Within r²SCAN+U, MnCr2O2F4 (P42/mnm) is found to have a formation energy of -2.67 eV/atom.
Within r2SCAN, TcO(SO4) (Pna21) is found to have a volume of 13.3 Å³/atom.
Pm4Bi2O9 (C2/m) was studied in r2SCAN, where its volume equals 15.6 Å³/atom.
As measured, Na3ReO5 (P31) has a volume of 13.39 Å³/atom (diffraction). Within HSE06, Na3ReO5 (P3121) is found to have a volume of 13.4 Å³/atom.
LuF3 (lutetium fluoride) (P63/m) was studied in r2SCAN, where its volume equals 12.6 Å³/atom.
TlAtF6 (P3m1) was studied in HSE06, where its computed least direct gap equals 5.19 eV.
LiRuRhSb (P4/nmm) was studied in r2SCAN, where its net magnetic moment equals 0.00 μB/atom.
U2W2C3 (C2/m) was studied in r2SCAN, where its computed band gap equals 0.00 eV.